DFT results

Task: estimate the LDA result for VSn in P6/mmm, No. 191.
Answer: cell volume per atom 18.8 A^3/atom

Q: What does r2SCAN+D3(BJ)-ATM+SOC give for RbAg2RhF6 in R-3, No. 148 (-0.8% biaxial strain in the (11-20) plane)?
A: The cell volume per atom is 16.1 A^3/atom.

Task: estimate the PET-MAD-S 1.6 (machine-learned potential) result for CsK2Na2H5 in C2/m.
Answer: cell volume per atom 21.5 A^3/atom

Q: What does HSE06 give for MoSi2-type Ti2Pd in I4/mmm, No. 139 (-1.5% biaxial strain in the (100) plane)?
A: The cell volume per atom is 15.6 A^3/atom.
When unstrained Ti2Pd (I4/mmm) is measured, the volume is 16.00 Å³/atom (diffraction).

Task: estimate the HSE06+D3 result for HfCl2 (hafnium(II) chloride) in R3m, No. 160.
Answer: cell volume per atom 20.9 A^3/atom

Q: What does r2SCAN+rVV10 give for HgCN2 in P21/c (+1.5% biaxial strain in the (010) plane)?
A: The cell volume per atom is 15.3 A^3/atom.
Measurements on unstrained HgCN2 (P21/c) find a volume of 15.25 Å³/atom (diffraction).

Task: estimate the LDA result for NbP (niobium monophosphide) in Pnma, No. 62.
Answer: cell volume per atom 15.7 A^3/atom

Q: What does PET-OMat-S (machine-learned potential) give for PbHg3SeTe3 in R3m, No. 160?
A: The cell volume per atom is 37.9 A^3/atom.

Q: What does r2SCAN+D3(BJ) give for CCl2F2 (R-12) in Fdd2, No. 43?
A: The cell volume per atom is 19.5 A^3/atom.

Task: estimate the PBEsol result for ordered Ba0.5Sr0.5AlGaO4 in P-3, No. 147 (-0.5% biaxial strain in the (0001) plane).
Answer: cell volume per atom 13.9 A^3/atom

Task: estimate the PBEsol result for TaRu5 in P-62m, No. 189.
Answer: cell volume per atom 14.0 A^3/atom

Q: What does r2SCAN+SOC give for RuSn in Pm-3m, No. 221?
A: The cell volume per atom is 16.5 A^3/atom.

Task: estimate the HISS result for InGa2BSb3P in Cm, No. 8.
Answer: cell volume per atom 24.7 A^3/atom

Task: estimate the MACE-MPA-0 (machine-learned potential) result for CdPb3S4 in Pm-3m, No. 221.
Answer: cell volume per atom 25.8 A^3/atom

Task: estimate the rVV10 result for Cu2SbPS8 in C2, No. 5.
Answer: cell volume per atom 24.8 A^3/atom

Q: What does HSE06 give for PbSnSSe in P2/m, No. 10?
A: The cell volume per atom is 27.1 A^3/atom.